LDA gives an isolated sheet of Cu1 O3 Sn2 [P4/nmm] (2 layers) a cleaving energy of 0.5 J/m².
PW91 predicts that hexagonal BaVSe3 [P63/mmc] has a net spin moment of 0.2 Bohr magnetons per atom.
PET-OMat-S (machine-learned potential) predicts that Fe1 Ni1 Te2 [P-3m1] has a Voigt–Reuss–Hill shear modulus of 44.13 GPa, an isotropic Young's modulus in the Voigt–Reuss–Hill (VRH) scheme of 117.7 GPa, an elastic tensor component C11 of 181.8 GPa, an elastic tensor component C12 of 83.20 GPa, an elastic tensor component C13 of 87.05 GPa and an elastic tensor component C33 of 180.9 GPa.
PET-OMat-S (machine-learned potential) gives orthorhombic magnesium germanium nitride a heat of formation of -0.6 eV per atom.
PBEsol predicts that a film with its surfaces parallel to the (100) planes of indium antimonide (about 8 Å thick, with P for the outermost Sb) has a near-Fermi-level density of states (DOS, window half-width ≈ 0.2 eV) of 0.636 states/eV per atom.
PBEsol predicts that the (010) surface of HfTiO4 [P21/m] (5.8 Å film) has a calculated direct band gap of 4.122 eV.
optB88-vdW gives the point defect K_Ba in barium hydride [Fm-3m] (1 in 16) (remark: doubtful: it includes the strain energy of another functional's geometry) a ΔE_sub of 3.2 eV.
PBE predicts that the neutral point defect V_P (site 1 of 2) in ordered AlP0.4As0.6 [R3m] (40-atom cell) (remark: doubtful: the moment doesn't fit the electron count, so bands are partly filled on this k-mesh) has a net μ_spin per cell of 0.778 μB and a maximum local spin moment of 0.043 μB.
r2SCAN+D3(BJ) gives Mo1 S5 Se1 Te2 W3 [Pm] a calculated Eg of 0.8 eV.
PET-OMat-S+D3(BJ) (machine-learned potential) predicts that Al2 In1 P3 [P3m1] has a bulk elastic modulus of 80 GPa.
PBEsol+U predicts that FeSbAs [Pmn21] has a calculated direct band gap of 1.010 eV.
MACE-MPA-0 (machine-learned potential) predicts that the neutral point defect V_Se (site 3 of 4) in Cd3 S1 Se2 [Cm] (36-atom cell, from the pure elements) has a ΔEf of 2.6 eV.
rVV10 gives the neutral point defect V_Bi (site 1 of 2) in Bi2 Ge1 Te4 [R3m] (28-atom cell) a mean radial shift ⟨Δr⟩ of the defect's first neighbours (negative if inward) of -0.051 Å and a greatest distance moved by any host atom of 0.325 Å.
LDA predicts that Ba2 Ca1 O12 Sr1 Ti4 [I4/mmm] has a cell volume per atom of 12 Å³/atom.
rev-vdW-DF2 gives Nb1 S3 Se1 W1 [P3m1] (remark: doubtful) a near-Fermi-level density of states (DOS, window half-width ≈ 0.4 eV) of 0.396 states/eV per atom.
PBE predicts that TaMoS4 [C2/m] (remark: doubtful) has a near-Fermi-level density of states (DOS, window half-width ≈ 0.4 eV) of 0.423 states/eV per atom.
PBEsol gives Al1 Lu3 O6 [R-3] a heat of formation of -3.5 eV per atom.
r2SCAN predicts that fluorite-type cobalt disilicide (111) (9.3 Å film) has a surface energy per unit area of 1.7 J/m².
PBEsol predicts that the neutral point defect V_Ta in M-yttrium tantalate (24-atom cell) has a net μ_spin per cell of 5 μB and a maximum local spin moment of 0.692 μB.
PBEsol gives FeB-type YNi [Pnma] a cell parameter a of 7.028 Å, a cell length b of 4.078 Å, a c-axis lattice parameter of 5.398 Å, a density of 6.337 g/cm³, a nearest-neighbor distance averaged over all atoms of 2.659 Å and a shortest interatomic distance d_min of 2.485 Å. As measured, it has a = 7.12 Å (single crystal, single-crystal rotation and Weissenberg X-ray photographs, on the paper's own axes).
RPBE gives BaSiGe [I41md] a near-Fermi-level density of states (DOS, window half-width ≈ 0.4 eV) of 0.347 states/eV per atom.
HSE06@PBE gives the (001) facet of bridgmanite (magnesium metasilicate) [Pnma] (4.8 Å film) a calculated direct band gap of 5.313 eV. Experimentally, bulk MgSiO3 (enstatite, Pbca) has a band gap of 8.8 eV (300 K, normal-incidence specular reflectance).
PET-OMat-S+D3(BJ) (machine-learned potential) gives Pt1 S4 Sn1 [P2/m] a bulk elastic modulus of 48 GPa.
LDA predicts that the neutral point defect V_In (next to 1 Ga and 3 S) in Ga1 In3 S2 Se2 [R3m] (32-atom cell) (remark: doubtful) has a net μ_spin per cell of 0.300 μB and a maximum local spin moment of 0.045 μB.
r2SCAN gives delta-hafnium nitride a bulk elastic modulus of 284 GPa. As measured, it has a bulk modulus of 306 GPa (rock salt).
PBEsol gives Co2 Fe1 O4 [Imma] a near-Fermi-level density of states (DOS, window half-width ≈ 0.4 eV) of 0.687 states/eV per atom, a spin polarisation in the vicinity of the Fermi level of -82.99 % and a maximum local spin moment of 2.132 μB.
r2SCAN predicts that ordered Zr0.5Ti0.5Sn (100) [Pmn2_1] (6.3 Å film) has an E_vac − EF of 4.0 eV.
PBE gives a (0001) film of Nb2Mn (about 11 Å thick ({111} on the underlying cubic axes), with Ta for the outermost Nb) a near-Fermi-level density of states (DOS, window half-width ≈ 0.2 eV) of 1.008 states/eV per atom.
PBE predicts that Ga1 Ru3 (0001) [P6_3/mmc] (10.8 Å film) (remark: doubtful: it includes the strain energy of another functional's geometry) has a surface energy per unit area of 1.6 J/m².
PBEsol gives trigonal tellurium (0001) [P3_221] (9.9 Å film) a surface energy per unit area of 0.5 J/m².
PBEsol gives a sheet of MoSeTe (remark: doubtful) a CBM depth below vacuum of 3.8 eV.
PET-OMAD-S (machine-learned potential) gives the point defect Ta_Sc (site 2 of 2) in Cd1 In1 Sc6 [P-6m2] (1 in 18) a ΔE_sub of 0.9 eV.